{"compound": "cubic CaH6OsSr", "space_group": "F-43m", "method": "r2SCAN", "average volume per atom [Å³ per atom]": 11.4}
{"compound": "tetragonal CoHf5Ru4", "space_group": "P4/mmm", "method": "PBEsol", "average volume per atom [Å³ per atom]": 16.2}
{"compound": "hexagonal B4HfZr", "space_group": "P6/mmm", "method": "HSE06", "average volume per atom [Å³ per atom]": 10.0}
{"compound": "fergusonite LuO4Ta", "space_group": "C2/c", "system": "-1% biaxial strain parallel to (100)", "method": "HSE06", "average volume per atom [Å³ per atom]": 11.8, "measured": "unstrained LuO4Ta (P2/c): volume 11.92 Å³/atom (diffraction)"}
{"compound": "cubic Al4CoMnO8", "space_group": "F-43m", "method": "r2SCAN", "remark": "not the ground state", "average volume per atom [Å³ per atom]": 9.6}
{"compound": "rhombohedral As2Ga5P2Sb", "space_group": "R3m", "method": "LDA", "average volume per atom [Å³ per atom]": 22.6}
{"compound": "monoclinic Hg2O4S", "space_group": "P2/c", "system": "uniaxial strain ε = -0.8% along [010]", "method": "r2SCAN+D3(BJ)", "average volume per atom [Å³ per atom]": 16.6, "measured": "unstrained Hg2O4S (P2/c): volume 16.59 Å³/atom (295 K, diffraction)"}
{"compound": "tetragonal Al4CoRh2", "space_group": "P4/mmm", "method": "r2SCAN-L", "average volume per atom [Å³ per atom]": 14.1}
{"compound": "trigonal Br6MgSbTl", "space_group": "P312", "system": "under 0.5 GPa pressure", "method": "HSE06", "average volume per atom [Å³ per atom]": 34.8}
{"compound": "Mn5Os", "space_group": "Amm2", "method": "r2SCAN", "average volume per atom [Å³ per atom]": 11.1}
{"compound": "cubic HfPd7", "space_group": "Fm-3m", "system": "under 3 GPa pressure", "method": "optPBE-vdW", "average volume per atom [Å³ per atom]": 15.6}
{"compound": "tetragonal Cu3Ti4W", "space_group": "P4/mmm", "system": "-1.5% biaxial strain parallel to (100)", "method": "r2SCAN", "average volume per atom [Å³ per atom]": 14.7}
{"compound": "rhombohedral BiKSeTe", "space_group": "R3m", "method": "LAK", "average volume per atom [Å³ per atom]": 35.2}
{"compound": "trigonal BeSe2TeZn2", "space_group": "P3m1", "system": "+2.25% biaxial strain parallel to (10-10)", "method": "HSE06", "average volume per atom [Å³ per atom]": 23.6}
{"compound": "trigonal Ca3GaZn2", "space_group": "P-3m1", "system": "-0.5% biaxial strain parallel to (10-10)", "method": "r2SCAN", "average volume per atom [Å³ per atom]": 24.2}
{"compound": "monoclinic C4HN5", "space_group": "P21/c", "system": "uniaxial strain ε = +1% along [100]", "method": "r2SCAN+D3(BJ)-ATM", "average volume per atom [Å³ per atom]": 12.4, "measured": "unstrained C4HN5 (P21/c): volume 12.72 Å³/atom (200 K, diffraction)"}
{"compound": "Fe3Rh2", "space_group": "P4/mmm", "method": "HSE06", "average volume per atom [Å³ per atom]": 13.3}
{"compound": "monoclinic S5Se5Sn3Ti2", "space_group": "Cm", "system": "+1.5% biaxial strain parallel to (001)", "method": "PET-OMat-S+D3(BJ) (machine-learned potential)", "average volume per atom [Å³ per atom]": 22.7}
{"compound": "hexagonal CrPTi", "space_group": "P-62m", "system": "+0.8% biaxial strain parallel to (0001)", "method": "r2SCAN", "average volume per atom [Å³ per atom]": 12.8, "measured": "unstrained CrPTi (P-62m): volume 12.96 Å³/atom (diffraction)"}
{"compound": "cubic Ca3CoO", "space_group": "Pm-3m", "method": "PBEsol", "average volume per atom [Å³ per atom]": 20.3}
{"compound": "rhombohedral F6NiOs", "space_group": "R-3", "method": "r2SCAN", "average volume per atom [Å³ per atom]": 12.2}
{"compound": "tetragonal Ag7Co", "space_group": "I4/mmm", "method": "PBEsol", "average volume per atom [Å³ per atom]": 16.0}
{"compound": "tetragonal Fe3La2Sb4Zn", "space_group": "P-4m2", "method": "PBEsol", "average volume per atom [Å³ per atom]": 20.4}
{"compound": "tetragonal Mo3Ta2", "space_group": "I4/mmm", "method": "HSE06", "average volume per atom [Å³ per atom]": 16.3}